Calculated properties

r²SCAN predicts that UN2 [Pnma, orthorhombic] has a volume of 12 Å^3/atom. Measurements on UN2 (Fm-3m) find a volume of 12.40 Å³/atom (diffraction).

r²SCAN gives WBaON2 [Pc, monoclinic] a volume of 14 Å^3/atom.

GGA-PBE predicts that IrNb2B2 [P4/mnc, tetragonal] (no spin) has a volume of 12 Å^3/atom.

r²SCAN+rVV10 gives Co5S4Br2 [P-4m2, tetragonal] a volume of 20 Å^3/atom.

r²SCAN+rVV10 gives Rb2AgAuI6 [C2/m] a volume of 39 Å^3/atom.

rev-vdW-DF2 predicts that In2BeTe4 [I-4, tetragonal] has a volume of 32 Å^3/atom.

r²SCAN predicts that ZrGeSb [P4/nmm, tetragonal] has a volume of 21 Å^3/atom.

GGA-PBE predicts that GdRhBi [Pnma] has a volume of 23 Å^3/atom.

r²SCAN gives Li2MgGe [R-3m] a volume of 17 Å^3/atom.

r²SCAN gives Be2CuPt [P2_1, monoclinic] a volume of 11 Å^3/atom.

r²SCAN predicts that Ni2Co7Y3 [R3m, rhombohedral] has a volume of 14 Å^3/atom.

r²SCAN gives Mg2LaSi2 [P4/mmm, tetragonal] a volume of 22 Å^3/atom.

r²SCAN gives ReCsN2S [Pbcm, orthorhombic] a volume of 26 Å^3/atom.

r²SCAN+U gives VF3 [I4_132, cubic] a volume of 20 Å^3/atom. Experimentally, VF3 (R-3c) has a volume of 12.95 Å³/atom (diffraction).

r²SCAN gives NaNbB2O6 [R-3c, rhombohedral] a volume of 11 Å^3/atom.

r²SCAN+U predicts that Ti2Mg2K3F13 [I4/mmm, tetragonal] has a volume of 13 Å^3/atom.

r²SCAN gives LiRh(CO3)2 [R-3] a volume of 9 Å^3/atom.

GGA-PBE predicts that BeTaB [P-6m2, hexagonal] has a volume of 10 Å^3/atom.

r²SCAN predicts that Os2USi2 [I4/mmm, tetragonal] (no spin) has a volume of 16 Å^3/atom.

HSEsol predicts that Ag2RaS2 [I4/mmm, tetragonal] has a volume of 23 Å^3/atom.

GGA-PBE gives RhTa5B4 [P4/mnc, tetragonal] a volume of 12 Å^3/atom.

GGA-PBEsol gives TlPtPa [F-43m, cubic] a volume of 24 Å^3/atom.

r²SCAN gives Ni3MnC [Pm-3m, cubic] a volume of 11 Å^3/atom.

r²SCAN gives AgCaBa [Pnma, orthorhombic] a volume of 37 Å^3/atom.

r²SCAN gives ordered Ta0.5Nb0.5Tc [Fm-3m, cubic] a volume of 16 Å^3/atom.

r²SCAN predicts that MnSmSi [P4/nmm, tetragonal] has a volume of 20 Å^3/atom.

r²SCAN+rVV10 gives PrLi2Sb2 [P4/nmm, tetragonal] a volume of 23 Å^3/atom.

r²SCAN gives MnBeO2 [I-42d, tetragonal] a volume of 9 Å^3/atom.

vdW-DF3-opt2 predicts that Au2AgLuO4 [P-1, triclinic] has a volume of 15 Å^3/atom.

r²SCAN gives ScF3 [P6/mmm, hexagonal] a volume of 18 Å^3/atom. Measurements on it find a volume of 17.69 Å³/atom (305 K, diffraction).

GGA-PBE predicts that Al8Cu4Y [I4/mmm, tetragonal] has a volume of 15 Å^3/atom.

r²SCAN+U+rVV10 predicts that Cr2Ba3O8 [C2, monoclinic] has a volume of 15 Å^3/atom. In experiments on Cr2Ba3O8 (R-3m), the volume is 15.68 Å³/atom (296 K, diffraction).